{"formula": "stannite Cu2CdSnSe4", "sg": "I-42m", "case": "-2.4% biaxial strain in the (001) plane", "xc": "DFT (PBEsol)", "remark": "without LO-TO splitting", "top zone-centre optical mode [1/cm]": 230}
{"formula": "Hf3Zr2C2N3", "sg": "Cm", "xc": "PET-OMAD-S (machine-learned potential)", "remark": "without LO-TO splitting", "top zone-centre optical mode [1/cm]": 626}
{"formula": "half-Heusler NbCoSb", "case": "+0.8% biaxial strain in the (001) plane", "xc": "DFT (PBEsol)", "remark": "without LO-TO splitting", "top zone-centre optical mode [1/cm]": 228}
{"formula": "CaAgAs", "sg": "P63/mmc", "xc": "r2SCAN meta-GGA", "remark": "without LO-TO splitting", "top zone-centre optical mode [1/cm]": 236}
{"formula": "Mg4Hf2SnSiN8", "sg": "P1", "xc": "SevenNet-0+D3(BJ) (machine-learned potential)", "remark": "without LO-TO splitting", "top zone-centre optical mode [1/cm]": 791}
{"formula": "AgCuIn", "sg": "P3m1", "xc": "MACE-MPA-0 (machine-learned potential)", "remark": "without LO-TO splitting", "top zone-centre optical mode [1/cm]": 173}
{"formula": "copper(II) ferrite (CuFe2O4)", "sg": "Fd-3m", "xc": "PET-OMat-S (machine-learned potential)", "remark": "without LO-TO splitting", "top zone-centre optical mode [1/cm]": 582, "experimental value": "CuFe2O4 (I41/amd): highest zone-centre phonon = 696 cm⁻¹ (powder, nanostructure, Raman spectroscopy at room temperature)"}
{"formula": "InAlSb2", "sg": "R3m", "case": "at 1 GPa", "xc": "MACE-MPA-0 (machine-learned potential)", "remark": "without LO-TO splitting", "top zone-centre optical mode [1/cm]": 298}
{"formula": "MnFeGa2", "sg": "P4/mmm", "xc": "PET-OMat-S (machine-learned potential)", "remark": "without LO-TO splitting", "top zone-centre optical mode [1/cm]": 258}
{"formula": "corundum-type rhodium sesquioxide", "case": "+3% biaxial strain in the (0001) plane", "xc": "DFT (PBEsol)", "remark": "without LO-TO splitting", "top zone-centre optical mode [1/cm]": 601}
{"formula": "xenotime YPO4", "sg": "I41/amd", "case": "+6.75% shear strain between [100] and [001]", "xc": "PET-MAD-S 1.6 (machine-learned potential)", "remark": "without LO-TO splitting", "top zone-centre optical mode [1/cm]": 1024, "experimental value": "unstrained YPO4 (I41/amd): highest zone-centre phonon = 1058 cm⁻¹ (Raman)"}
{"formula": "Pt3Zn3Bi2", "sg": "Pmm2", "xc": "PET-OMat-S (machine-learned potential)", "remark": "without LO-TO splitting", "top zone-centre optical mode [1/cm]": 177}
{"formula": "marcasite-type OsAs2", "xc": "DFT (PBE)", "remark": "without LO-TO splitting", "top zone-centre optical mode [1/cm]": 312}
{"formula": "Hg2Zn4Se3Te3", "sg": "P3m1", "case": "+4.5% shear strain between [11-20] and [0001]", "xc": "SevenNet-l3i5 (machine-learned potential)", "remark": "without LO-TO splitting", "top zone-centre optical mode [1/cm]": 192}
{"formula": "Ni8CAs", "sg": "P4/mmm", "xc": "MACE-MPA-0 (machine-learned potential)", "remark": "without LO-TO splitting", "top zone-centre optical mode [1/cm]": 963}
{"formula": "MgZnO2", "sg": "R3m", "case": "+2.4% biaxial strain in the (0001) plane", "xc": "r2SCAN+D3(BJ)-ATM", "remark": "without LO-TO splitting", "top zone-centre optical mode [1/cm]": 545}
{"formula": "Ag4OS", "sg": "P-43m", "xc": "DFT (PBEsol)", "remark": "without LO-TO splitting", "top zone-centre optical mode [1/cm]": 514}
{"formula": "wurtzite ZnS", "sg": "P63mc", "xc": "optB88-vdW", "remark": "without LO-TO splitting", "top zone-centre optical mode [1/cm]": 331, "experimental value": "ZnS (F-43m): highest zone-centre phonon = 276.9 cm⁻¹ (inelastic neutron scattering at room temperature)"}
{"formula": "body-centered tetragonal zinc(II) oxide", "case": "-1% uniaxial strain along [001]", "xc": "DFT (PBE)", "remark": "without LO-TO splitting", "top zone-centre optical mode [1/cm]": 555, "experimental value": "unstrained ZnO (P63mc): highest zone-centre phonon = 551.7 cm⁻¹ (single crystal, 10 K, inelastic neutron scattering)"}
{"formula": "NaNdS2", "sg": "R-3m", "case": "+1% biaxial strain in the (0001) plane, other dimensions held", "xc": "DFT (PBE)", "remark": "without LO-TO splitting", "top zone-centre optical mode [1/cm]": 238}
{"formula": "sodium antimonite (NaSbO2)", "sg": "P4mm", "xc": "DFT (PBEsol)", "remark": "without LO-TO splitting", "top zone-centre optical mode [1/cm]": 425}
{"formula": "BiSbSe2Te", "sg": "R3m", "xc": "PET-MAD-S 1.6+D3(BJ) (machine-learned potential)", "remark": "without LO-TO splitting", "top zone-centre optical mode [1/cm]": 184, "experimental value": "highest zone-centre phonon = 186.6 cm⁻¹ (5 K, polarised Raman scattering)"}
{"formula": "TlInSeTe", "sg": "Ima2", "xc": "DFT (PBE)", "remark": "without LO-TO splitting", "top zone-centre optical mode [1/cm]": 203}
{"formula": "BaCaMgTeO6", "sg": "F-43m", "case": "on the lattice of BaSrMgTeO6", "xc": "DFT (PBEsol)", "remark": "without LO-TO splitting", "top zone-centre optical mode [1/cm]": 749}